Simulation summary

At the HSE06 hybrid DFT level, CaSiF6 (space group Fm-3m) (remark: without LO-TO splitting) shows a highest zone-center phonon frequency of 719 cm⁻¹.
According to r2SCAN meta-GGA, SrMgIn$_2$Al (space group I-4m2, No. 119) has a density of states within about 0.2 eV of the Fermi level of 0.241 states/eV per atom, a Drude plasma energy (mean over directions) of 4.226 eV, a Drude plasma energy (in the basal plane) of 4.797 eV, a Drude plasma energy (along c) of 2.751 eV, a resistivity times mean free path, ρλ (mean over directions) of 25.30 10⁻¹⁶ Ω m² and a resistivity times mean free path, ρλ (in the basal plane) of 19.81 10⁻¹⁶ Ω m².
According to r2SCAN meta-GGA, Li$_9$NTe$_3$ (space group Pm-3m, No. 221) has a volume of 17 Å³ per atom.
At the r2SCAN meta-GGA level, Ta$_2$CrMn$_2$Co (space group C2/m, No. 12) shows a bulk modulus of 269 GPa.
According to MS-B86bl, Mn$_2$Sb (space group P4/nmm, No. 129) (remark: not the ground state) has a density of states within about 0.2 eV of the Fermi level of 0.557 states/eV per atom, a spin polarisation near the Fermi level of -11.99 % and a largest spin moment on one atom of 3.798 μB. As measured, Mn2Sb (P4/nmm) has an ordered moment of 3.9 μB (for Mn, site II, neutron diffraction).
According to LAK, Y$_3$O$_4$I (space group P4/mmm, No. 123) has a theoretical smallest direct gap of 2.240 eV.
At the AM05 level, BaPb$_2$O$_3$ (space group C2/c, No. 15) shows a theoretical band gap of 1.8 eV.
At the DFT-LDA level, ordered Mg$_{0.75}$Cd$_{0.25}$O (space group P-43m, No. 215) shows a hole mass (harmonic mean over directions) of 1.460 m_e.
At the r2SCAN meta-GGA level, K$_2$ScBiTe$_4$ (space group P2/m, No. 10) shows a formation energy of -1.1 eV per atom.
At the HSE06 hybrid DFT level, BaCdBiBr (space group R-3m, No. 166) (lattice fixed to that of BaSrBiBr) shows a theoretical smallest direct gap of 0.271 eV.
According to WC, GaO (space group F-43m, No. 216) has a density of states within about 0.2 eV of the Fermi level of 0.359 states/eV per atom, a mean Fermi velocity of 6.107 10⁵ m/s and an energy relative to the Immm structure of 490.7 meV/atom.
At the evGW0@r2SCAN level, MgHgBe$_2$Te$_4$ (space group P3m1, No. 156) shows a theoretical band gap of 1.9 eV.
According to r2SCAN-L, HfAuAl (space group P6$_3$/mmc, No. 194) has a formation energy of -0.5 eV per atom.
According to HSE06 hybrid DFT, Sc$_2$Ir (space group I4/mmm, No. 139) has a density of states within about 0.2 eV of the Fermi level of 0.467 states/eV per atom and a mean Fermi velocity of 5.043 10⁵ m/s.
According to r2SCAN0+SOC, SrNa2SiS3Se (space group Cm) has a theoretical smallest direct gap of 5.006 eV.
According to HSE06 hybrid DFT, GeO2 (space group P1) has a volume of 20 Å³ per atom. In experiments on GeO2 (P42/mnm), the volume is 9.20 Å³/atom (diffraction).
According to DFT (PBEsol), Sb$_2$SO$_6$ (space group C2/c, No. 15) (-1.5% biaxial strain parallel to (010)) has a lowest optical phonon at the zone centre (negative if imaginary) of 58.99 cm⁻¹, a mean electronic relative permittivity of 4.862 and a long-wavelength refractive index (mean over directions) of 2.205.
At the r2SCAN meta-GGA level, InAl$_2$As$_3$ (space group I-4m2, No. 119) (remark: without LO-TO splitting) shows a highest zone-center phonon frequency of 377 cm⁻¹.
According to HSE06 hybrid DFT, AlTaW$_4$ (space group Cmmm, No. 65) (remark: without LO-TO splitting) has a highest zone-center phonon frequency of 311 cm⁻¹.
According to HSE06 hybrid DFT, ordered Hf$_{0.5}$Ti$_{0.5}$N (space group P-3m1, No. 164) has a theoretical band gap of 0.0 eV.
According to DD-r2SCANH, Sc$_2$PbSnO$_6$ (space group R3, No. 146) (+3% biaxial strain parallel to (0001)) has a theoretical smallest direct gap of 4.014 eV.
According to PET-OMAD-S (machine-learned potential), ordered Cs$_{0.75}$K$_{0.25}$H (space group Pm-3m, No. 221) has a bulk modulus of 13 GPa.
At the LMBJ level, CdZn$_2$Te$_3$ (space group C222$_1$, No. 20) shows a hole mass (harmonic mean over directions) of 0.310 m_e.
At the PET-OMat-S (machine-learned potential) level, MnFeAl (space group P4/nmm) shows a lowest optical phonon at the zone centre (negative if imaginary) of 146.9 cm⁻¹.
According to r2SCAN meta-GGA, CeZrPd$_2$Sb$_2$ (space group C2/m, No. 12) (-1.5% [11-20] uniaxial strain) has a theoretical band gap of 0.0 eV.
At the AM05 level, YSi2 (space group P6/mmm) (+2.4% uniaxial strain along [1-100]) shows a theoretical band gap of 0.0 eV. As measured, unstrained YSi2 (phase not stated) has a band gap of 0 eV (metallic, no gap).
According to TASK, Ti$_2$CuPd$_5$ (space group I4/mmm, No. 139) (-2.4% biaxial strain parallel to (001)) has a density of states within about 0.2 eV of the Fermi level of 0.647 states/eV per atom, a spin polarisation near the Fermi level of 90.39 % and a largest spin moment on one atom of 0.645 μB.
At the rev-vdW-DF2 level, CaTiIr (space group P4/nmm, No. 129) shows a density of states within about 0.2 eV of the Fermi level of 1.207 states/eV per atom.
At the PET-OMat-S (machine-learned potential) level, the mercury scandium selenide HgSc₂Se₄ (space group P4̄2m, #111) shows a shear modulus (Hill average) of 7.90 GPa, a Young's modulus (Hill average) of 21.38 GPa, an elastic constant C11 of 30.89 GPa, an elastic constant C12 of 22.83 GPa, an elastic constant C13 of 19.88 GPa and an elastic constant C33 of 31.31 GPa.
At the DFT (PBEsol) level, Cu$_4$Ni (space group C2/m, No. 12) (lattice fixed to that of Cu$_4$Al) shows an electron-phonon coupling constant λ of 0.101 and an electrons' mean free path at 300 K of 29.40 nm.
According to r2SCAN meta-GGA, YAu$_2$Ge$_2$ (space group I4/mmm, No. 139) has a lowest optical phonon at the zone centre (negative if imaginary) of 15.70 cm⁻¹.
According to r2SCAN meta-GGA, BaCu2S2 (space group I41/amd) (-3% biaxial strain in the (001) plane) has a volume of 24 Å³ per atom. In the lab, unstrained BaCu2S2 (Pnma) shows a volume of 19.67 Å³/atom (diffraction).